crystal	symmetry	case	theory	remark	result	expt.
SiGe	I-4m2	-2.4% biaxial strain in the (001) plane, other dimensions held	HSE06@PBE	-	calculated direct band gap 1.151 eV	-
trigonal HfTiTaN$_{3}$	P$\bar{3}$m1, #164	P$\bar{3}$m1 configuration, 33% heteroatomic pairs	DFT-LDA	-	density of electronic states g(E) within roughly 0.4 eV on either side of the Fermi level 0.376 states/eV per atom; arithmetic mean of the Voigt and Reuss shear moduli 179.4 GPa; Young's modulus E in the Hill approximation 454.5 GPa; frequency of the highest optical mode at Γ in the computed cell 584.3 cm-1; energy relative to the ordered P3m1 structure 0.267 meV/atom; Poisson's ratio (Hill) 0.267	-
InBSb2	P3m1	-	PET-OMat-S (machine-learned potential)	-	formation energy 0.4 eV per atom	-
orthorhombic Ba$_{2}$CaFeO$_{4}$	Pmmm, #47	in the Sr$_{2}$CaFeO$_{4}$ lattice	DFT (PBEsol)	-	mean nearest-neighbor separation 2.126 Å; average nearest-neighbor distance at the 8-coordinate Ba site 2.696 Å	-
monoclinic Sr$_{2}$ScTaO$_{6}$	C2/c, #15	-	r2SCAN+D3(BJ)	-	atomic volume 13 Å³/atom	-
rock-salt CaTe	Fm-3m	+2% uniaxial strain along [001], other dimensions held	PET-MAD-S 1.6 (machine-learned potential)	without LO-TO splitting	highest Γ-point phonon frequency 159 cm-1	-
L12 Au$_{3}$Ni	-	under 2 GPa	PET-OMat-S (machine-learned potential)	without LO-TO splitting	highest Γ-point phonon frequency 166 cm-1	-
monoclinic ordered Zr$_{0.5}$Ti$_{0.5}$O$_{2}$	P2$_{1}$, #4	-	DFT-LDA	-	formation energy -3.6 eV per atom	ZrTiO4 (Pbcn): formation enthalpy -2024.1 kJ/mol, or -3.4964 eV/atom (298 K)
trigonal Au$_{4}$Ag$_{5}$Sn$_{3}$	P3m1, #156	-	PW91	-	density of electronic states g(E) within roughly 0.4 eV on either side of the Fermi level 0.233 states/eV per atom	-
wurtzite CdTe	-	-	GW (G0W0 from PBE)	-	calculated band-gap energy 1.3 eV	CdTe (wurtzite, P63mc): band gap 1.53 eV (nanostructure, micro-photoluminescence)
In5Ga3S8	C2	-	AM05	-	formation energy -0.5 eV per atom	-
GaP	P63mc	on the lattice of GaAs	DFT (PBE)	-	calculated direct band gap 0.920 eV	GaP (P63mc): band gap 2.19 eV (nanostructure, film, 10 K, photoluminescence excitation)
SbVAs2Cl2	P-6m2	on the lattice of SbVAs2Br2	PBE+D3(BJ)	-	net magnetic moment μ 0.1 μB per atom	-
Pb2RuTiO6	No. 87	in the Pb2RuSnO6 lattice	r2SCAN meta-GGA	-	net magnetic moment μ 0.2 μB per atom	-
t-HfO$_{2}$	-	-	DFT (PBE)	-	theoretical density 10.38 g/cm3; mean nearest-neighbor separation 2.064 Å; lattice parameter a 3.589 Å; lattice parameter c 5.229 Å; shortest interatomic distance involving Hf 2.064 Å	HfO2 (phase not stated): density 10.01 g/cm³
orthorhombic Rb$_{2}$MnTe$_{2}$	Ibam, #72	-2.25% isotropic strain within the (001) plane	DFT (PBEsol)	-	calculated band-gap energy 0.7 eV	-
cubic LiIn$_{3}$	Pm$\bar{3}$m, #221	-	r2SCAN meta-GGA	without LO-TO splitting	highest Γ-point phonon frequency 217 cm-1	-
MgScAlO4	R3m	-0.8% uniaxial strain along [11-20]	DFT (PBEsol)	-	lattice parameter a 3.242 Å; lattice parameter c 24.89 Å; theoretical density 3.542 g/cm3; mean nearest-neighbor separation 1.928 Å; shortest Mg–neighbor distance in the first coordination shell 1.947 Å; longest Mg bond length in the first coordination shell 1.978 Å	-
monoclinic FeNi$_{2}$ZnAl$_{2}$	Pm, #6	-	PET-OMat-S (machine-learned potential)	-	arithmetic mean of the Voigt and Reuss shear moduli 66.12 GPa; Young's modulus E in the Hill approximation 173.7 GPa	-
δ-WN	P$\bar{6}$m2, #187	+3% equibiaxial strain in (0001), other strain components zero	DFT (PBE)	-	lowest ω$_{opt}$(Γ) (< 0 if imaginary) 370.5 cm-1	-
cubic MnRhAuSn	F$\bar{4}$3m, #216	under 15 GPa	DFT (PBEsol)	-	net magnetic moment μ 1.0 μB per atom	-
orthorhombic CuGaAl	Fmmm, #69	+1.5% isotropic strain within the (001) plane	DFT (PBEsol)	-	calculated band-gap energy 0.0 eV	-
monoclinic ScGaAl$_{2}$N$_{4}$	Pm, #6	+3% isotropic strain within the (010) plane	DFT (PBEsol)	-	longest Al bond length in the first coordination shell 1.987 Å; ε$_{zz}$ (z normal to the (010) plane) -1.890 %	-
hexagonal NaNbSe$_{2}$	P6$_{3}$/mmc, #194	-	PBE0@PBE	-	calculated band-gap energy 1.5 eV	-
CoAl2O4	Fd-3m	+3.6% biaxial strain in the (001) plane, other dimensions held	DFT (PBE)	-	net magnetic moment μ 0.0 μB per atom	-
TaP	P-6m2	+2.4% biaxial strain in the (0001) plane	r2SCAN meta-GGA	-	density of electronic states g(E) within roughly 0.2 eV on either side of the Fermi level 0.158 states/eV per atom; average band velocity magnitude at E$_{F}$ 4.270 10⁵ m/s; energy relative to the unstrained structure 18.07 meV/atom; mean in-plane stress σ$_{∥}$ (positive = tensile) 7.472 GPa	-
ScIn2AlN4	P3m1	-	DFT (PBEsol)	without LO-TO splitting	highest Γ-point phonon frequency 720 cm-1	-
tetragonal MoGaAs	I4mm, #107	-1.6% isotropic strain within the (110) plane	DFT-LDA	-	atomic volume 14 Å³/atom	-
tetragonal Ba$_{3}$ZrTi$_{2}$O$_{9}$	P4/mmm, #123	[100], [001] shear strain component = +3%	r2SCAN meta-GGA	-	energy relative to the unstrained structure 4.288 meV/atom; shearing stress 3.404 GPa	-
hexagonal Sc$_{5}$GaN$_{6}$	P$\bar{6}$m2, #187	-	DFT (PBEsol)	-	formation energy -1.7 eV per atom	-
CsKF2	R-3m	on the lattice of CsAgF2	DFT-LDA	doubtful	hole conductivity effective mass (directional harmonic mean) 2.086 m_e	-
trigonal ordered Ga$_{0.875}$Al$_{0.125}$Sb	P3m1, #156	-	PET-OMAD-S (machine-learned potential)	-	C$_{44}$ 22.59 GPa	-